{"compound": "Cs2KCuF6", "space_group": "Fm-3m", "system": "-2.4% biaxial strain in the (111) plane, other dimensions held", "method": "WC", "largest local magnetic moment (spin contribution) [μ_B]": 1.048, "E_strain [meV per atom]": 7.025, "average in-plane normal stress (+ tensile, − compressive) [GPa]": -2.895}
{"compound": "MnBeZn2O4", "space_group": "I-42m", "method": "AM05", "largest local magnetic moment (spin contribution) [μ_B]": 3.870}
{"compound": "MnV2S4", "space_group": "P-1", "system": "on the lattice of MnCr2S4", "method": "DFT-HSE06", "largest local magnetic moment (spin contribution) [μ_B]": 4.219}
{"compound": "MoV2S6", "space_group": "R-3", "system": "on the lattice of MoSn2S6", "method": "HISS", "largest local magnetic moment (spin contribution) [μ_B]": 2.093}
{"compound": "MnCN2", "space_group": "P-6m2", "system": "on the lattice of FeCN2", "method": "DFT-HSE06", "largest local magnetic moment (spin contribution) [μ_B]": 4.407}
{"compound": "O", "space_group": "P4_2/mnm", "system": "at 1.5 GPa", "method": "HISS", "largest local magnetic moment (spin contribution) [μ_B]": 0.659}
{"compound": "CsErS2", "space_group": "R-3m", "method": "LDA (VWN)", "largest local magnetic moment (spin contribution) [μ_B]": 2.688}
{"compound": "TiV2MoO6", "space_group": "R3", "system": "+2.4% biaxial strain in the (11-20) plane, other dimensions held", "method": "MS-B86bl", "largest local magnetic moment (spin contribution) [μ_B]": 2.089}
{"compound": "LiFeBr4", "space_group": "Cmmm", "method": "PBE0", "remark": "doubtful: the result may have an error that comes from the set-up or the analysis", "largest local magnetic moment (spin contribution) [μ_B]": 4.118}
{"compound": "NiZrF6", "space_group": "R-3", "method": "HISS", "largest local magnetic moment (spin contribution) [μ_B]": 1.834}
{"compound": "alpha-Co", "space_group": "P6_3/mmc", "system": "+4.5% shear strain between [1-100] and [0001]", "method": "DFT-r2SCAN", "remark": "doubtful: the cells may differ in a second way, such as a distortion that only some of them made, so their differences needn't come from the stated change", "largest local magnetic moment (spin contribution) [μ_B]": 1.846, "E_strain [meV per atom]": 2.396, "shear stress τ [GPa]": 3.050, "experiment": "unstrained Co (P63/mmc): ordered moment = 1.71 μB (powder, for Co)"}
{"compound": "CsCuAlF6", "space_group": "C2", "method": "PBEsol+SOC", "largest local magnetic moment (spin contribution) [μ_B]": 0.713, "maximum absolute local orbital moment [μ_B]": 0.059}
{"compound": "MnGa2S2O2", "space_group": "C2", "method": "DFT-r2SCAN", "remark": "not the ground state; doubtful: two programs disagree under PBEsol", "largest local magnetic moment (spin contribution) [μ_B]": 4.223}
{"compound": "Ba2ErPO6", "space_group": "Fm-3m", "system": "+1.6% uniaxial strain along [110]", "method": "DFT-HSE06", "largest local magnetic moment (spin contribution) [μ_B]": 2.964}
{"compound": "LiFeF6", "space_group": "P312", "system": "on the lattice of LiRuF6", "method": "GAM", "largest local magnetic moment (spin contribution) [μ_B]": 2.623}
{"compound": "CsVS2", "space_group": "C2/c", "system": "-1% uniaxial strain along [010]", "method": "DFT-HSE06", "largest local magnetic moment (spin contribution) [μ_B]": 0.015}